First-principles data

chalcopyrite CuAlSe2 [I-42d] was studied in HSE06, on r²SCAN's cells, where its HSE06 gap's slope with pressure equals 65.5 meV per GPa. ThVN3 [R3c] was studied in r²SCAN, where its formation energy equals -1.49 eV per atom. tetragonal Sn2AuCs2 [I-4, #82] was studied in HSE06, where its calculated band gap equals 1.14 eV. Tl2CO3 [R32] was studied in r²SCAN, where its density equals 6.08 g/cm³, its energy above competing phases equals 25 meV/atom and its cohesive energy equals 4.59 eV/atom. Measurements on Tl2CO3 (C2/m) find a density of 7.16 g/cm³. Within r²SCAN+U, monoclinic Fe2CaSrO5 [Cc, #9] is found to have a formation energy of -2.44 eV per atom. tetragonal Ti5Cu13Se16 [I-42m, #121] was studied in r²SCAN+rVV10, where its formation energy equals -0.64 eV per atom. CaFe2Se4 [I422] was studied in r²SCAN, where its largest atomic moment equals 3.36 μB, its magnetisation equals 0.00 T and its lead of parallel spins over the best other order equals -524 meV per magnetic atom. Cs2PdBr4 [P4/mmm] was studied in optB86b-vdW, where its density equals 4.05 g/cm³ and its energy above competing phases equals 13 meV/atom. Within r²SCAN, chalcopyrite CuGaS2 [I-42d] is found to have an electronic permittivity by r2SCAN of 7.43. In the lab, it shows an electronic permittivity of 6.15 (298 K). YBC [Cmcm] was studied in rev-vdW-DF2, where its net magnetic moment equals 0.00 μB per atom. orthorhombic TlCdNa [Cmcm, #63] was studied in r²SCAN, where its net magnetic moment equals 0.00 μB per atom. Within r²SCAN+D4, SeSCl2 [R3] is found to have a volume of 37.2 Å³ per atom. Within r²SCAN, VFeRu2 [Fm-3m] is found to have a density of 9.67 g/cm³, a cohesive energy of 5.70 eV/atom and a states at Fermi level of 0.286 per eV per atom. orthorhombic RhDyGe2 [Immm, #71] was studied in r²SCAN, where its volume equals 18.7 Å³ per atom. Within r²SCAN, BaTe2O7 [Imma] is found to have a volume of 14.6 Å³ per atom. BaCuFeO3 [C2/c] was studied in r²SCAN (remark: the magnetic order is undecided), where its largest atomic moment equals 2.47 μB, its magnetisation equals 0.00 T and its lead of parallel spins over the best other order equals -0.9 meV per magnetic atom. tetragonal Hg2MnBa6Ge [P4/nmm, #129] was studied in r²SCAN, where its formation energy equals -0.41 eV per atom. Within r²SCAN, TiRuF6 [R-3] is found to have a density of 4.17 g/cm³, an energy above competing phases of 66 meV/atom and a cohesive energy of 4.85 eV/atom. Within HSE06, orthorhombic AgSbS2 [Fdd2, #43] is found to have a calculated band gap of 1.03 eV. Experiment gives AgSbS2 (miargyrite, monoclinic, Cc) a band gap of 1.72 eV (powder, diffuse reflectance spectroscopy). Within r²SCAN, tetragonal Zn4Pt2Ir3Mg [P4/mmm, #123] is found to have a shear modulus of 71 GPa and a Young's modulus of 189 GPa. Within r²SCAN, orthorhombic VBr2Cl [Fddd, #70] (bands: r2scan) is found to have a width W of the frontier d bands of 0.73 eV, a strongest hopping in the frontier d bands of 0.142 eV and a spread of the frontier d orbitals' levels of 0.10 eV. Within r²SCAN, orthorhombic FeBaK3O3 [Cmcm, #63] is found to have a net magnetic moment of 0.00 μB per atom. Li2PdTe2 [P-3m1] was studied in r²SCAN+rVV10, where its net magnetic moment equals 0.00 μB per atom. orthorhombic BaPtC4N4 [Immm, #71] was studied in r²SCAN, where its volume equals 25.6 Å³ per atom. rhombohedral AlLiK2F6 [R-3m, #166] was studied in GGA-PBE, where its density equals 2.84 g/cm³, its energy above competing phases equals -22 meV/atom and its cohesive energy equals 4.57 eV/atom. When AlLiK2F6 (high-temperature form, P3m1) is measured, the density is 2.996 g/cm³ (single crystal, directly measured density). orthorhombic Mn3AsS2 [Cmcm, #63] was studied in r²SCAN, where its density equals 4.87 g/cm³, its energy above competing phases equals 114 meV/atom, its cohesive energy equals 3.86 eV/atom and its states at Fermi level equals 0.33 per eV per atom. Within HSE06, tetragonal CoRbF4 [P4/mbm, #127] is found to have a calculated band gap of 4.21 eV. hexagonal ordered Ba0.5Sr0.5F2 [P-6, #174] was studied in r²SCAN, where its formation energy equals -4.16 eV per atom. Within r²SCAN, SrFe3O6 [C2/m] is found to have a density of 4.33 g/cm³, an energy above competing phases of 116 meV/atom and a cohesive energy of 5.15 eV/atom. orthorhombic Co4Ti3Si4 [Immm, #71] was studied in GGA-PBE, where its volume equals 12.9 Å³ per atom. orthorhombic VZr4Sb3 [Cmcm, #63] was studied in GGA-PBE, where its volume equals 21.9 Å³ per atom. ilmenite-type AgSbO3 was studied in r²SCAN, where its electronic permittivity by r2SCAN equals 4.42.